Simulation summary

Calculations on Cd3S2Te (I4/mmm) with PBE yield a volume per atom of 23.7 Å3/atom.
Calculations on germanium(II) sulfide (R3m) with LDA yield a volume per atom of 19.1 Å3/atom. Measurements on GeS (Pnma) find a volume of 20.48 Å³/atom (diffraction).
With PBE, we obtain for K2PdBr4 (I4/mmm) a volume per atom of 33.2 Å3/atom. Experiment gives K2PdBr4 (P4/mmm) a volume of 33.79 Å³/atom (diffraction).
With PET-OMat-S (machine-learned potential), we obtain for Ga2Al2SbPAs2 (Aem2) a volume per atom of 24.4 Å3/atom.
With PET-OMAD-S (machine-learned potential), we obtain for YInSc2Al2N6 (C2) (+1.6% uniaxial strain along [010]) a volume per atom of 11.1 Å3/atom.
With PBEsol, we obtain for YSc2GaN4 (C2/m) (-2.4% uniaxial strain along [001]) a volume per atom of 11.6 Å3/atom.
With PBEsol, we obtain for 14H-carborundum a volume per atom of 10.3 Å3/atom. When it is measured, the volume is 10.35 Å³/atom (diffraction).
Calculations on Cr3Si-type trimolybdenum silicide with BLYP yield a volume per atom of 15.4 Å3/atom. As measured, it has a volume of 14.61 Å³/atom (diffraction).
With revPBE, we obtain for Ga5AlN6 (Cm) a volume per atom of 11.9 Å3/atom.
Calculations on Sn2GeSi (P3m1) (+1.5% biaxial strain in the (0001) plane) with LDA yield a volume per atom of 27.2 Å3/atom.
Calculations on BaCaPb2O6 (P4/mmm) with MACE-MPA-0 (machine-learned potential) yield a volume per atom of 15.8 Å3/atom.
Calculations on TlGaBi2 (P4/mmm) with PET-OMat-S (machine-learned potential) yield a volume per atom of 29.6 Å3/atom.